Computed values

Compound  Symmetry  Case  Method  Remark  Result  experimental value
TiNb4WC4  P-1  V_Nb (q = 0) center (site 1 of 2), 30-atom simulation cell  DFT-HSE06  -  DOS within ~0.4 eV of EF 0.307 states/eV per atom  -
NaFeH3 (11-20)  P63/mmc  10.0 Å thick film  DFT-PBEsol  -  slab thickness d between the centres of the outermost atoms 9.504 angstrom; minimum nearest-neighbour distance 1.670 angstrom  -
MoP (110)  I41md  7.9 Å thick film  DFT-HSE06  doubtful: it includes the strain energy of another functional's geometry  surface formation energy 2.23 J/m^2  -
LaZr4Se8  R-3m  -  BEEF-vdW  -  DOS within ~0.4 eV of EF 0.456 states/eV per atom  -
Tl2ReBr6  C2/m  isolated sheet, number of layers: 1  SCAN  not the ground state  VBM depth below vacuum 6.16 eV  -
VNi2Zn  P4/mmm  -  DFT-r2SCAN  -  DOS within ~0.4 eV of EF 0.674 states/eV per atom  -
IrRh2Pt (11-20)  R-3m  12.2 Å thick film  mBEEF  doubtful: it includes the strain energy of another functional's geometry  surface formation energy 2.52 J/m^2  -
Cs2TeO2F4 (010)  C2/m  6.3 Å thick film  DFT-HSE06  -  calculated Eg 5.23 eV  -
MgY4Zn2Al (10-10)  R-3m  5.9 Å thick film  DFT-r2SCAN  -  average nearest-neighbor distance ⟨dNN⟩ 2.986 angstrom; slab thickness d between the centres of the outermost atoms 4.630 angstrom; minimum nearest-neighbour distance 2.886 angstrom  -
CaIr2O6 (11-20)  P-31m  5.2 Å thick film  DFT-PBEsol  -  DOS within ~0.2 eV of EF 0.626 states/eV per atom; maximum site-projected spin moment 0.000 μ_B  -
Zr4TiO5  C2/m  -  DFT-r2SCAN  -  calculated Eg 0.00 eV  -
HfTiN2  R-3m  Ti_Hf (q = 0) center, vs. pure elements, 28 atoms/cell  DFT-PBEsol  -  formation energy -0.07 eV  -
Mg3WO6 (001)  P21/c  11.3 Å thick film  MS1  -  calculated smallest direct gap 3.422 eV  -
YSc2Sb3 (100)  I4/mmm  6.3 Å thick film  DFT (LDA)  -  electron work function 4.06 eV  -
A15 Mo3Pt  Pm-3n  -  DFT-r2SCAN  -  length of lattice vector a 4.984 angstrom  a = 4.987 Å (diffraction)
Bi2O2Se  I4/mmm  S_Se center, 1/5 substitution  SevenNet-l3i5+D3(BJ) (machine-learned potential)  -  substitution energy E_sub -0.04 eV  -
Na3TeH  P63/mmc  Se_Te center, 1/6 substitution  DFT-HSE06  doubtful: it includes the strain energy of another functional's geometry  substitution energy E_sub -0.08 eV  -
MgTiZn2 (110)  Fm-3m  4.5 Å thick film  mBEEF  -  DOS within ~0.2 eV of EF 0.986 states/eV per atom  -
Pb2SnS3 (001)  Immm  12.4 Å thick film  DFT-HSE06  -  VBM depth below vacuum 4.22 eV  -
Zr3CoBi (010)  P21/m  7.9 Å thick film  HSEsol  -  calculated Eg 0.00 eV  -
PdAuIn4 (101)  P4/mmm  14.9 Å thick film  DFT (LDA)  -  DOS within ~0.2 eV of EF 0.435 states/eV per atom  -
Sr2BiSbO2Te3  Cm  -  DFT-PBEsol  doubtful  electron band mass 0.32 m_e  -
SrCo3Ge2  P6/mmm  Al_Ge center, 1/12 substitution  r2SCAN-L  doubtful: it includes the strain energy of another functional's geometry  substitution energy E_sub 0.22 eV  -
Co3Pd  P63/mmc  -  DFT-HSE06  doubtful: it includes the strain energy of another functional's geometry  enthalpy of formation -0.13 eV atom⁻¹  -